DFT results

trigonal Ba3SrNb2O9 (P-3m1, no. 164)
functional: SevenNet-l3i5 (machine-learned potential)
mean atomic volume: 16.4 Å³ per atom
lab value: Ba3SrNb2O9 (P63/mmc): volume = 16.33 Å³/atom (diffraction)

B8 AlP, Ru_Al defect, 1 out of 18
functional: HSE
substitution energy E_sub: -0.14 eV

L12 TiRh3, Lu_Ti defect, with 12.5% lutetium
functional: HSE
near-Fermi-level density of states (DOS, window half-width ≈ 0.4 eV): 0.609 states/eV per atom

tetragonal Hf3Te (I-4, no. 82)
functional: SevenNet-l3i5 (machine-learned potential)
mean atomic volume: 22.2 Å³ per atom

ZrIrSb (P-42m)
functional: GGA-PBEsol
Debye temperature derived from elastic moduli: 291.7 K
lab value: ZrIrSb (F-43m): Debye temperature = 297 K (polycrystal, 97% dense, from elastic constants, from ultrasonic sound speeds)

tetragonal Cs2SnCl2I2 (I4/mmm, no. 139), (100) slab, slab thickness = 13.8 Å
functional: TM
electron affinity (EA): 2.76 eV

Rh3CuAl2 (P4/mmm), neutral Rh vacancy (8-fold site), 24-atom cell
functional: HLE17
near-Fermi-level density of states (DOS, window half-width ≈ 0.4 eV): 0.389 states/eV per atom

tetragonal Zr4CoNi3Ge4 (I-42m, no. 121)
functional: r²SCAN
remark: doubtful: it includes the strain energy of another functional's geometry
alloy formation enthalpy from the P4/nmm parent compounds ZrCoGe and ZrNiGe: 5.458 meV atom⁻¹